Simulation summary

* Cd6S2Se3Te in No. 6: PET-MAD-S 1.6 (machine-learned potential) volume 28.6 Å³ per atom
* KCN (potassium cyanide) in No. 160, at a pressure of 10 GPa: BLYP volume 15.6 Å³ per atom
* LaPdSb2 in No. 129: DFT (PBEsol) formation energy -0.91 eV per atom
* Y2NiAl4Ge2 in No. 139: r2SCAN meta-GGA density of states within about 0.2 eV of the Fermi level 0.323 states/eV per atom
* Co4SSe3 in No. 31: r2SCAN meta-GGA density of states within about 0.4 eV of the Fermi level 0.587 states/eV per atom
* BaAuP in No. 119: r2SCAN meta-GGA bulk modulus 62 GPa
* tetragonal yttrium oxychloride in No. 129: DFT (PBEsol) formation energy -3.20 eV per atom [lab value: formation enthalpy -1005 kJ/mol (powder, 298 K, solution calorimetry in 4 N HCl)]
* C4H2N4S4 in No. 15: HSE06+D3 volume 15.1 Å³ per atom [lab value: volume 15.05 Å³/atom (291 K, diffraction)]
* YCuZnGa2 in No. 107: PET-OMat-S (machine-learned potential) shear modulus (Hill average) 34.43 GPa, Young's modulus (Hill average) 90.48 GPa, elastic constant C11 118.8 GPa, elastic constant C12 48.48 GPa, elastic constant C13 71.67 GPa, elastic constant C33 110.8 GPa
* CrIrZn4 in No. 12: r2SCAN meta-GGA (remark: not the ground state) density of states within about 0.4 eV of the Fermi level 0.369 states/eV per atom, shear modulus (Hill average) 76.83 GPa, Young's modulus (Hill average) 195.8 GPa, highest zone-centre vibration of the computed cell 257.5 cm⁻¹, largest spin moment on one atom 3.544 μB, Poisson's ratio (Hill average) 0.274
* ZnTiF6 in Fm-3m: G0W0+BSE binding energy of the lowest direct exciton 2.892 eV, energy of the lowest bright exciton 6.454 eV, refractive index at 589 nm with excitons 1.542
* NiGe (nickel germanide) in No. 12, +1.5% equibiaxial strain in (001), other strain components zero: DFT (PBEsol) density of states within about 0.2 eV of the Fermi level 0.414 states/eV per atom, energy relative to the unstrained cell 6.256 meV/atom, mean in-plane stress, positive in tension 4.877 GPa
* Ni7Pd9 in No. 139: HSE06 hybrid DFT (remark: doubtful) volume 13.9 Å³ per atom
* Ni7Si in P-6m2: HSE06 hybrid DFT (remark: doubtful: the cells may be in different spin or electronic states, so their differences needn't come from the stated change) volume 10.9 Å³ per atom
* PbSn4Se5 in C2/m, +2.4% biaxial strain in the (001) plane: DFT-LDA calculated band gap 0.00 eV
* Cd6SnS3Se4 in No. 8: HSE06 hybrid DFT (remark: doubtful) calculated smallest direct gap 1.524 eV
* OsO2F4 in No. 169, ε_biax = +1.5% in the (0001) plane: r2SCAN+rVV10+SOC (remark: doubtful) mean electron effective mass 6.37 electron masses
* Rh4Ni3 in No. 8, at a pressure of 2.5 GPa: r2SCAN meta-GGA calculated band gap 0.00 eV
* CsAgS3 in C2/c, +2% biaxial strain in the (001) plane, other dimensions held: PET-OMat-S (machine-learned potential) energy relative to the unstrained cell 1.754 meV/atom, mean in-plane stress, positive in tension 0.426 GPa
* UHg2 in No. 191, ε_biax = +1.2% in the (0001) plane: DFT (PBEsol) lattice constant a 5.122 Å, lattice constant c 2.932 Å, density 15.93 g/cm³, mean distance to the nearest neighbour 2.932 Å, shortest distance from U to its first shell of neighbours 2.932 Å, longest distance from U to its first shell of neighbours 3.301 Å [lab value: unstrained UHg2 (AlB2 type, P6/mmm): a = 4.976, c = 3.218 Å; unstrained UHg2 (hexagonal, P6/mmm): density 15.29 g/cm³]
* CaCu2O3 in No. 65: HSE06 hybrid DFT density of states within about 0.2 eV of the Fermi level 0.236 states/eV per atom
* Hg3ZrSe2Br6 in No. 14: DFT (PBEsol) volume 29.8 Å³ per atom [lab value: volume 29.88 Å³/atom (diffraction)]
* BaSrS2O8 in No. 164: HSE06 hybrid DFT calculated smallest direct gap 6.808 eV
* Lu3Pb7 in No. 65: DFT (PBEsol) volume 26.8 Å³ per atom
* ZnTe in P6422, -3.6% biaxial strain in the (11-20) plane, other dimensions held: WC mean electron effective mass 0.08 electron masses [lab value: unstrained ZnTe (cubic (Td), F-43m): electron mass 0.12 m_e (single crystal)]
* CoSc2O in No. 166: HSEsol density of states within about 0.2 eV of the Fermi level 0.448 states/eV per atom, mean Fermi velocity 4.598 10⁵ m/s
* NaLaCo4O8 in F-43m: r2SCAN meta-GGA density 5.748 g/cm³, mean distance to the nearest neighbour 1.972 Å, lattice constant a 8.469 Å, mean distance from the La site to its 4 nearest neighbours 2.188 Å
* WMoPAs3 in No. 8: DFT (PBEsol) formation energy -0.30 eV per atom
* LaRhPtSi2 in No. 129: r2SCAN+rVV10 volume 17.7 Å³ per atom
* BaCa3Se4 in Cmmm: HSE06 hybrid DFT elastic Debye temperature 290.1 K
* Hg3CdS2Se2 in No. 35, at the lattice parameters of Hg3ZnS2Se2: TM calculated band gap 0.00 eV
* BiNbO4 (bismuth niobate) in No. 88: CHGNet 0.3.0 (machine-learned potential) lowest optical phonon at the zone centre (negative if imaginary) 55.05 cm⁻¹